First-principles data

Compound  Symmetry  Case  Method  Remark  Result  experiment
Fe3Ni2  R-3m  -  EAM (force field)  without LO-TO splitting  ω_max(Γ) 413 cm⁻¹  -
Mg4S2SeTe  P3m1  neutral Te-on-Se antisite, 32-atom cell  DFT-PBE  -  average outward displacement of the defect's nearest neighbors 0.142 Å; maximum host-atom displacement 0.164 Å  -
ordered Sb2Se1.5Te1.5  P-1  (110) surface plane, 14.0 Å thick  DFT-PBE  -  valence band maximum below the vacuum level 4.81 eV  -
Al4PAs2Sb  P-42m  -  DFT-PBE  -  effective mass of electrons 0.17 m_0  -
ordered Cd0.5Hg0.5S  P3m1  -  PBE+D3(BJ)  -  calculated energy gap 0.45 eV  -
Hf2Au  I4/mmm  neutral H interstitial, under -0.75% of biaxial strain in the (001) plane, 27-atom cell  DFT-PBEsol  -  average DOS within approximately ±0.4 eV of the Fermi level 0.511 states/eV per atom  -
TiWAl  Fmm2  -  PET-OMat-S (machine-learned potential)  -  polycrystalline shear modulus in the Voigt-Reuss-Hill approximation 71.61 GPa; modulus of elasticity (Hill average) 186.2 GPa  -
ordered Hf0.75Ti0.25C  R-3m  N replacing C (next to 3 Hf and 3 Ti), 1-in-16 replacement  DFT-PBE  -  substitution energy -1.98 eV  -
indium(II) telluride  I4/mcm  (101) surface plane, 10.7 Å thick  DFT-PBEsol  -  surface energy σ 0.42 J m⁻²  -
ordered W0.5Mo0.5SSe  P3m1  neutral missing Se atom (next to 3 W), 24 atoms/cell  HSE06@PBE  -  calculated widest band gap in the vicinity of the Fermi level 0.938 eV; calculated HOMO-LUMO gap 0.938 eV  W0.5Mo0.5SSe (alloy, P63/mmc): optical gap 1.74 eV (nanostructure, UV-Vis absorbance)
L21 MnNi2In  -  neutral missing Ni atom, 32 atoms/cell  DFT-r2SCAN  -  average DOS within approximately ±0.4 eV of the Fermi level 0.507 states/eV per atom; spin polarization around the Fermi energy -35.35 %; net spin magnetic moment per cell 39.18 μ_B; max. atomic spin moment m_s 3.977 μ_B  -
ordered In0.8Al0.2P0.6Sb0.4  R3m  -  PET-MAD-S 1.6+D3(BJ) (machine-learned potential)  -  elastic tensor component C44 22.79 GPa  -
HfZrSn2S8  Pm  -  r²SCAN+D3(BJ)-ATM  -  V/N 23.2 Å³ per atom  -
TiMoPt2Ni2  Cm  (010) surface plane, 8.2 Å thick  DFT-r2SCAN  -  average DOS within approximately ±0.2 eV of the Fermi level 0.775 states/eV per atom  -
B3Al2As5  C2  -  PET-MAD-S 1.6 (machine-learned potential)  -  V/N 17.0 Å³ per atom  -
ordered InSe0.5S0.5  P-3m1  freestanding sheet, 3-layer slab  PBE+D3(BJ)  doubtful  electron affinity χ 4.87 eV  -